DFT results

[BEEF-vdW] orthorhombic Hf₂ZrPd₄Ge₂Si₂ (Immm, orthorhombic): volume = 16.7 Å³/atom
[HSE06+D3] gamma-GaSe (R3m, rhombohedral), +0.5% [112̄0] uniaxial strain: volume = 25.1 Å³/atom [measured: unstrained GaSe (P63/mmc): volume = 24.13 Å³/atom (diffraction)]
[MACE-MPA-0 (machine-learned potential)] Y3CoTe (P21/m): volume = 26.1 Å³/atom
[PET-OMat-S (machine-learned potential)] NpCu4Al8 (I4/mmm), +3% biaxial strain in the (001) plane: volume = 15.9 Å³/atom